Simulation summary

compound; symmetry; case; functional; remark; result; observed
rock-salt yttrium monosulphide; -; (001) surface plane, 16.6 Å thick; r2SCAN+rVV10; -; computed E_g 0.00 eV; bulk YS (Fm-3m): band gap 0 eV (a metal, no gap)
monoclinic Sn₂Cd₂SSe₃; Pm; substitutional gallium on the cadmium site (next to 6 Se), 12.5% Ga substitution; rev-vdW-DF2; -; density of states N(E) averaged over approximately E_F ± 0.4 eV 0.174 states/eV per atom; -
monoclinic HfZr₂N₃; C2/m; (100) surface plane, 6.9 Å thick; DFT (PBEsol); doubtful: it includes the strain energy of another functional's geometry; surface energy σ 1.76 J/m^2; -
15R-SiC; R3m; B substituting for C (site 3 of 5), 1 in 20; DFT (PBEsol); -; "unit-cell edge length a 3.086 angstrom; c 38.06 angstrom; doped-site bond distance d_avg, averaged over the 4 nearest neighbours 1.950 angstrom; ΔV_atom/V_atom 1.090 %"; -
trigonal TaW₂; P3̄m1; (101̄0) surface plane, 7.9 Å thick; DFT (PBE); -; density of states N(E) averaged over approximately E_F ± 0.2 eV 0.989 states/eV per atom; -
A-type lutetium(III) oxide; P3̄m1; (0001) surface plane, 5.8 Å thick; DFT (PBEsol); -; IP 6.48 eV; -
trigonal SnGe₂SeTe₂; P3m1; (112̄0) surface plane, 4.2 Å thick; DFT (PBE); -; E_vac − E_CBM 3.94 eV; -
tetragonal Si₃C; P4̄m2; neutral vacant carbon site, in-plane strain: +1.2% biaxial, plane: (001), cell size: 32 atoms, μ_C at the C-rich limit; AM05; doubtful: it includes the strain energy of another functional's geometry; defect formation energy 0.90 eV; -
orthorhombic NiGe; Pnma; -; DFT (PBEsol); -; density of states N(E) averaged over approximately E_F ± 0.2 eV 0.274 states/eV per atom; -
tetragonal CdMgZn₂Se₄; P4̄2m; -; DFT (PBE); -; "computed maximum bandgap in the neighbourhood of the Fermi energy 1.230 eV; computed HOMO-LUMO energy gap ΔE_HL 1.230 eV"; -
orthorhombic Zr₄CN; Cmmm; (010) surface plane, 3.8 Å thick; DFT (PBEsol); -; surface energy σ 2.11 J/m^2; -
hexagonal PdNi; P6̄m2; substitutional gold on the nickel site, 1 out of 18; r2SCAN meta-GGA; doubtful: the cells may be in different spin or electronic states, so their differences needn't come from the stated change; "density of states N(E) averaged over approximately E_F ± 0.4 eV 1.125 states/eV per atom; spin polarisation of the electronic states near the Fermi level -67.96 %; total spin moment per cell 18.37 μ_B; highest spin magnetic moment among all atomic sites 0.945 μ_B"; -
GaP; C2/m; -; MACE-MPA-0 (machine-learned potential); -; volume per atom 20.6 A^3/atom; GaP (F-43m): volume 20.24 Å³/atom (diffraction)
monoclinic SrTaNO₂; C2/m; substitutional lanthanum on the strontium site (site 1 of 2), 1 out of 8; DFT (PBEsol); -; "unit-cell edge length a 11.38 angstrom; lattice constant b 8.004 angstrom; c 5.718 angstrom; doped-site bond distance d_avg, averaged over the 12 nearest neighbours 2.806 angstrom; ΔV_atom/V_atom -0.254 %"; -
hexagonal BaAl₂P₂; P6₃/mmc; substitutional germanium on the phosphorus site, 6.25% Ge substitution; DFT (PBE); -; density of states N(E) averaged over approximately E_F ± 0.4 eV 0.146 states/eV per atom; -
orthorhombic ordered Si₀.₅Ge₀.₅; Pmma; (001) surface plane, 11.1 Å film with H-terminated surfaces; HSEsol; -; IP 5.20 eV; -
rhombohedral Al₂NP; R3m; neutral vacant aluminum site (4-fold site), biaxially strained by -1.5% in the (0001) plane (ordered-cell indices), supercell of 28 atoms; DFT (PBEsol); -; computed HOMO-LUMO energy gap ΔE_HL 0.000 eV; -
hexagonal W₂CSi; P6̄m2; -; SevenNet-0 (machine-learned potential); -; volume per atom 12.8 A^3/atom; -
orthorhombic Li₇Pb₂; Cmmm; neutral vacant lithium site (site 1 of 6), 36-site supercell; r2SCAN meta-GGA; -; "average outward displacement of the defect's nearest neighbors -0.203 angstrom; maximum host-atom displacement 0.344 angstrom"; -
orthorhombic zirconium disilicide (ZrSi₂); Cmcm; neutral vacant zirconium site, 54-site supercell; r2SCAN meta-GGA; -; density of states N(E) averaged over approximately E_F ± 0.4 eV 0.202 states/eV per atom; -
tetragonal BiCuSeO; P4/nmm; (100) surface plane, 5.8 Å thick; HSE06 hybrid DFT; doubtful: the step to a band edge, which was taken from another method's bands, may not hold here; work function Φ 4.10 eV; -
Ga2TeSe; R3m; -; PBEsol+D3; -; computed minimum vertical band gap 0.284 eV; GaTe0.5Se0.5 (alloy, monoclinic, C2/m): band gap 1.8 eV (nanostructure, photoluminescence)
rhombohedral elemental bismuth; -; (0001) surface plane, 7.8 Å thick; DFT (PBEsol); -; density of states N(E) averaged over approximately E_F ± 0.2 eV 0.128 states/eV per atom; -
tetragonal Mg₂SnSiN₄; I4̄; (100) surface plane, 4.7 Å thick; r2SCAN+D3(BJ); doubtful: it includes the strain energy of another functional's geometry; surface energy σ 1.93 J/m^2; -
monoclinic Cr₃S₄; C2/m; (001) surface plane, 5.2 Å thick; DFT (PBE); "not the ground state; doubtful: it includes the strain energy of another functional's geometry"; surface energy σ 1.31 J/m^2; -
tetragonal TaNb₂VO₁₀; P4̄; neutral vanadium-on-niobium antisite defect, 28-atom host supercell, chemical potentials taken from the elemental phases; DFT (PBEsol); doubtful; defect formation energy 1.76 eV; -
monoclinic CdMnSe₂; Cm; neutral manganese-on-cadmium antisite defect, 32-site supercell; WC; -; "total spin moment per cell 5 μ_B; highest spin magnetic moment among all atomic sites 4.588 μ_B"; -
MnBi2Te4; R-3m; sheet, 1 layer; PBE+D3(BJ); -; conduction-band effective mass 0.71 m_e; -
PtSe2; -; sheet; r2SCAN meta-GGA; -; E_vac − E_CBM 4.42 eV; -
trigonal ordered Ba₀.₅Sr₀.₅Si₂; P3̄m1; -; RPBE; -; density of states N(E) averaged over approximately E_F ± 0.4 eV 0.270 states/eV per atom; -
IrCoGeSi; P21; (100) surface, 18.4 Å film; MACE-MPA-0 (machine-learned potential); -; surface energy σ 1.43 J/m^2; -
defect chalcopyrite zinc indium selenide; -; neutral native selenium interstitial, 35-atom host supercell, chemical potentials taken from the elemental phases; SevenNet-0 (machine-learned potential); -; defect formation energy 1.02 eV; -